Calculations on body-centered tetragonal niobium dioxide (I41/a) with optB86b-vdW yield a computed VBM–CBM gap of 0.44 eV. Experiment gives it a band gap of 0.88 eV. With BEEF-vdW, we obtain for B2 ScRh a heat of formation of -1.03 eV/atom. In experiments on it, the formation enthalpy is -189 kJ/mol. With LAK, we obtain for HgCr2S4 (Fd-3m) a Cr spin magnetic moment m_s of 2.84 μ_B. In the lab, it shows an ordered moment of 2.71 μB (for Cr, 4.2 K). Calculations on hashemite (barium chromate) with LAK yield an a-axis length of 9.156 Å, a b lattice parameter of 5.564 Å and a c-axis length of 7.382 Å. Measurements on BaCrO4 (Pnma) find a = 9.117, b = 5.526, c = 7.335 Å (powder X-ray diffraction at ambient conditions, on the paper's own axes). With PBE+D3, we obtain for gurimite (barium orthovanadate) a V/N of 15.8 Å^3/atom. In the lab, it shows a volume of 15.79 Å³/atom (diffraction). With r2SCAN0, we obtain for L12 LiAl3 a heat of formation of -0.09 eV/atom. With HSE06, we obtain for Tl2Ba2CaCu2O8 (I4/mmm) a V/N of 14.9 Å^3/atom. Experimentally, it has a volume of 14.52 Å³/atom (diffraction). With PBE+D3, we obtain for orthorhombic Cs1 Ho1 Te3 Zn1 (Cmcm) a V/N of 34.8 Å^3/atom. Experimentally, it has a volume of 35.31 Å³/atom (153 K, diffraction).